At the r2SCAN+rVV10 level, a tetragonal Cd1 La2 Pd2(101) slab [P4/mbm] (5.3 Å slab) (remark: doubtful) shows a DOS near E_F (about ±0.2 eV) of 0.660 states/eV per atom. At the PW91 level, a cubic Ag3 Pt1(111) slab [Pm-3m] (6.9 Å slab) (remark: doubtful) shows a DOS near E_F (about ±0.2 eV) of 0.257 states/eV per atom. At the vdW-DF level, a η-AuSn4(010) slab [Ccce] (11.8 Å slab) (remark: doubtful) shows a DOS near E_F (about ±0.2 eV) of 0.624 states/eV per atom. According to GGA-PBE, a cubic Ag1 Li2 Pb1(110) slab [F-43m] (9.4 Å slab) has a DOS near E_F (about ±0.2 eV) of 0.385 states/eV per atom. According to GGA-PBE, the (100) surface of Ta2AsP [Imm2] (8.4 Å film) has a DOS near E_F (about ±0.2 eV) of 0.550 states/eV per atom. At the GGA-PBE level, orthorhombic Ba2 Cu1 O3 [Immm] shows a DOS near E_F (about ±0.2 eV) of 0.127 states/eV per atom. According to GGA-PBEsol, an orthorhombic C1 N2 Ti3(010) slab [Immm] (4.2 Å slab) has a DOS near E_F (about ±0.2 eV) of 0.422 states/eV per atom. According to GGA-PBEsol, a tetragonal Cr1 Fe1 Nb2(110) slab [P4/mmm] (8.6 Å slab) has a DOS near E_F (about ±0.2 eV) of 0.912 states/eV per atom, a spin polarization around the Fermi energy of -20.16 % and a maximum local spin moment of 1.227 μB. According to GGA-PBE, the (001) surface of MnP-type WP [Pnma] (6.2 Å film) has a DOS near E_F (about ±0.2 eV) of 0.779 states/eV per atom. According to revPBE, L10 NiPt [P4/mmm] has a DOS near E_F (about ±0.2 eV) of 1.406 states/eV per atom, an average Fermi velocity of 3.213 10⁵ m/s, a spin polarization around the Fermi energy of -58.76 % and a maximum local spin moment of 0.770 μB. In the lab, Ni0.5Pt0.5 (alloy, Fm-3m) shows an ordered moment of 0.28 μB (for Ni, magnetic diffuse neutron scattering). At the GGA-PBE level, a half-Heusler MgPtSb(110) slab (6.7 Å slab) shows a DOS near E_F (about ±0.2 eV) of 0.568 states/eV per atom. According to GGA-PBE, tetragonal Al1 Ge1 Na1 [P4/nmm] has a DOS near E_F (about ±0.2 eV) of 0.141 states/eV per atom.